Simulation summary

| formula | symmetry | system | theory | calculated electronic band gap [eV] | experimental value |
|---|---|---|---|---|---|
| AlCu$_{2}$InO$_{4}$ | P$\bar{3}$m1 | - | HSE06 hybrid DFT | 2.1 | - |
| Ga2AlN3 | P3m1 | - | r2SCAN meta-GGA | 2.8 | Ga2AlN3 (alloy, P63mc): band gap = 4.09 eV (film, photoluminescence peak) |
| GeSb$_{2}$S$_{4}$ | - | two-dimensional structure | r2SCAN meta-GGA | 0.3 | - |
| ScGe2SbSe5 | P3m1 | - | HSE06 hybrid DFT | 0.9 | - |
| CoCd | P$\bar{6}$m2 | lattice parameters set to CoZn values | DFT (PBE) | 0.0 | - |
| Pb$_{2}$ZrSnO$_{6}$ | P4/mmm | - | DFT (PBE) | 2.3 | - |
| high quartz (SiO$_{2}$) | - | - | PW91 | 5.8 | SiO2 (phase not stated): band gap = 9.0 eV (300 K) |
| ordered Sn$_{0.5}$Ge$_{0.5}$Te | - | two-dimensional structure, ε$_{biax}$ = +2% in plane | HSE06 hybrid DFT | 1.2 | - |